DFT results

## α-Sr2VO4 [I4/mmm]
r2SCAN results
average volume per atom: 13.1 A^3/atom
experiment: volume = 13.22 Å³/atom (diffraction)

## Tl₃NiSc₅ [P6₃/mcm, No. 193]
r2SCAN results
formation energy per atom: -0.40 eV per atom

## BeVO2 [P3m1]
r²SCAN+U results
crystal density: 4.39 g/cm3
E_hull (compound itself excluded from the hull): 230 meV per atom

## CdCs₂Te₂ [Ibam, No. 72], non-spin-polarized
PBE results
crystal density: 4.42 g/cm3
cohesive energy Ec: 2.32 eV per atom

## Tl3SnCl5 [C2/m]
HSE06 results
calculated minimum vertical gap between the valence and conduction bands: 3.01 eV

## IrAlSi [C2/m]
r2SCAN results
formation energy per atom: -0.51 eV per atom

## CrFe₂CuS₅ [Pnma, No. 62]
r2SCAN results
net spin moment: 0.00 μB per atom

## TcMn2P2 [P42/nmc]
r2SCAN results
average volume per atom: 13.3 A^3/atom

## Fe₄MnYS₄ [P2/m, No. 10], double counting: fixed, kelvin: 600
PBEsol+DMFT at 600 K with a fixed double counting, paramagnetic results
paramagnetic DMFT band gap: 0.0 eV
maximum single-axis long-lived local moment of the paramagnetic phase from DMFT: 4.0 μB
highest DMFT-calculated instantaneous local moment along the quantization axis: 4.08 μB

## ZnRbCsBrCl₃ [Pnma, No. 62]
r2SCAN results
net spin moment: 0.00 μB per atom

## Cs3Ni2Cl7 [I4/mmm]
PBE results
net spin moment: 0.00 μB per atom

## SrLi₂ [P6₃/mmc, No. 194]
r2SCAN results
formation energy per atom: -0.01 eV per atom

## CuPdMgSc [P4/nmm, No. 129]
r2SCAN results
net spin moment: 0.00 μB per atom

## RuZrSi [P-62m, No. 189]
PBE results
shear modulus: 101 GPa
E-modulus: 258 GPa

## CoBO₃ [R-3c, No. 167]
r²SCAN+U results
net spin moment: 0.00 μB per atom

## TiLaGe [I4/mmm, No. 139]
PBE results
crystal density: 6.02 g/cm3
E_hull (compound itself excluded from the hull): 37 meV per atom
cohesive energy Ec: 5.02 eV per atom
electronic DOS g(EF): 0.97 per eV per atom